Calculated properties

rigid-ion Morse (force field) predicts that cubic BaTiO3 (space group Pm-3m) (+2.25% shear strain between [110] and [001]) (remark: without LO-TO splitting) has a highest Γ-point phonon frequency of 655 cm-1. Experimentally, unstrained BaTiO3 (P4mm) has a highest zone-centre phonon of 515 cm⁻¹ (single crystal, Raman).
RPBE gives NiTi$_2$ (space group Fm$\bar{3}$m) (remark: without LO-TO splitting) a highest Γ-point phonon frequency of 245 cm-1.
PET-OMat-S (machine-learned potential) predicts that IrCoSi$_2$ (space group P4/mmm) (remark: doubtful: it relaxed to a cell whose proportions differ from the given one's by over 8%; without LO-TO splitting) has a highest Γ-point phonon frequency of 412 cm-1.
optB86b-vdW gives cubic perovskite LaAlO$_3$ ((001) in-plane biaxial strain of -2%) (remark: without LO-TO splitting) a highest Γ-point phonon frequency of 746 cm-1.